Calculated properties

intermetallic GdZnIn (P63/mmc, no. 194), (10-10) surface, top layer half a layer of Gd, then ZnIn by DFT (r2SCAN) -> sphere-integrated magnetic moment of the topmost gadolinium atoms 7.32 μ_B
Bi3SbS6 (P21/m, no. 11), vacancy on the sulfur sublattice, Wyck. 2e, frac. coords [0.75, 0.25, 0.2] by hybrid DFT (HSE06) (remark: further charges may be stable) -> charge-state transition level (2+/0) referenced to the VBM 1.15 eV, charge-state transition level (2+/0) under the CBM 0.38 eV
zinc tungsten oxide ZnWO4 (C2/c, no. 15) by r2SCAN+rVV10 -> mean atomic volume 11.8 A^3/atom; vs observed: ZnWO4 (P2/c): volume = 11.03 Å³/atom (diffraction)
magnesium mercury zinc sulfide Mg2HgZnS4 (I-42m, no. 121), lanthanum-for-mercury substitution, Δμ at the growth limit of lowest defect ΔHf by r2SCAN with HSE06 band edges (remark: further charges may be stable) -> formation energy ΔEf with the Fermi level at the center of the bandgap 1.22 eV
Cu2MgSnTe4 (I-4), (110) surface, ending in half a plane of Te over CuMg, from the bulk band edges by r2SCAN+rVV10 -> IP 5.27 eV
strontianite (SrCO3) (Pnma, no. 62), (001) surface, top layer SrO, then 2 O by DFT (r2SCAN) -> outward shift δz of outer O atoms with respect to mid-slab 0.03 Å, outward shift δz of outer Sr atoms with respect to mid-slab -0.25 Å
Ni2GeO4 (Fd-3m, no. 227), (111) surface, top layer half a layer of Ni, then 4 O, from the bulk band edges by r2SCAN+U -> IP 4.86 eV
lithium phosphide Li3P7 (P212121, no. 19), vacancy on the phosphorus sublattice, Wyckoff position 4a (0.03, 0.94, 0.57) by r2SCAN with HSE06 band edges (remark: further charges may be stable) -> full width at half maximum of the emission band at 300 K for hole capture at charge 0 0.34 eV
ordered Cd0.25Zn0.75Se (P-4m2, no. 115), manganese-for-zinc substitution, crystallographic site 2f, (x, y, z) = (0.5, 0.5, 0.26) by r2SCAN+rVV10 with HSE06 band edges -> number of unpaired spins in charge state 0 5
Ra2B5O9I (Pnn2, no. 34), vacancy on the oxygen sublattice, 4c site at fractional coordinates (0.23, 0.3, 0.05), growth optimized for forming this defect by r2SCAN with HSE06 band edges (remark: further charges may be stable) -> defect formation energy at the valence band maximum (q = +2) -3.82 eV, defect formation energy at the valence band maximum (q = +1) -0.59 eV, defect formation energy at the valence band maximum (q = 0) 2.44 eV
lithium magnesium osmium hydride LiMg4Os2H13 (P63/mmc, no. 194), vacancy on the osmium sublattice, at the chemical potentials of the host's decomposition phases by r2SCAN with HSE06 band edges (remark: further charges may be stable) -> defect formation energy at the valence band maximum (q = +2) -1.11 eV, defect formation energy at the valence band maximum (q = +1) 2.29 eV, defect formation energy at the valence band maximum (q = 0) 3.85 eV, defect formation energy at the valence band maximum (q = -2) 10.56 eV
cerium thulium sulfide Ce4Tm11S22 (C2/m, no. 12), (001) surface, top layer S, then S by DFT (r2SCAN) -> γ_surf 0.82 J m-2
SnP4O11 (Cmce, no. 64), (110) surface, top layer O (out of PO2), then PO (out of PO2) and PO2, from the bulk band edges by hybrid DFT (HSE06) -> IP 8.44 eV
yttrium bromide Y2Br5 (P21/m, no. 11) by hybrid DFT (HSE06) -> calculated band gap energy Eg of the free-standing monolayer 1.07 eV
pyrochlore Sc2Si2O7, (110) surface, top layer half a layer of ScSi, then 2 O, from the bulk band edges by hybrid DFT (HSE06) -> electron affinity (EA) 1.86 eV
strontium lutetium oxide SrLu2O4 (Pnma, no. 62), zirconium-for-lutetium substitution, crystallographic site 4c, frac. coords. [0.08, 0.25, 0.89] by r2SCAN with HSE06 band edges (remark: further charges may be stable) -> charge-state transition level (+/0) referenced to the VBM 4.62 eV, charge-state transition level (+/0) under the CBM 0.68 eV
Mg2GeSe4 (Pnma), interstitial H by hybrid DFT (HSE06) -> charge-state transition level (+/-) referenced to the VBM 1.75 eV, charge-state transition level (+/-) under the CBM 0.67 eV
Ba2Zn2Bi2O (P63/mmc), neutral O vacancy, O-rich by r2SCAN+rVV10 -> E_form 4.15 eV
Zn0.875Mg0.125V2O4 (I41/a, no. 88), random substitutional alloy by r2SCAN+U -> mean atomic volume 10.6 A^3/atom
ZnInGaO4 (R3m), Ce on Ga's site by DD-RSH-CAM (remark: further charges may be stable) -> zero-phonon transition energy for hole capture by the q = 0 defect 3.70 eV, relaxation energy for hole capture in charge state 0 1.19 eV, average phonon energy for hole capture in charge state 0 78 meV, Huang–Rhys factor S (lower bound, hole capture, q = 0) 15.3, classical barrier for nonradiative hole capture in charge state 0 1.33 eV, vertical emission energy for radiative hole capture by the 0 state 2.51 eV
ZnInAlTe3Se (P1, no. 1), (001) surface, top layer half a layer of In, then Te, from the bulk band edges by r2SCAN+rVV10 -> IP 5.11 eV
barium magnesium bismuth antimonide Ba2MgBiSb (Cmc21, no. 36), vacancy on the bismuth sublattice by hybrid DFT (HSE06) -> charge-state transition level (2+/+) referenced to the VBM 0.27 eV, charge-state transition level (2+/+) under the CBM 0.93 eV, charge-state transition level (+/0) referenced to the VBM 0.98 eV, charge-state transition level (+/0) under the CBM 0.21 eV
NdCuS2 (P21/c), interstitial Cu by r2SCAN with HSE06 band edges (remark: further charges may be stable; 4f levels left out) -> charge-state transition level (+/-) referenced to the VBM 2.01 eV, charge-state transition level (+/-) under the CBM 0.06 eV
tetragonal rutile SnO2, tantalum-for-tin substitution by hybrid DFT (HSE06) (remark: shallow levels aren't counted) -> equilibrium charge state over the whole gap 1 e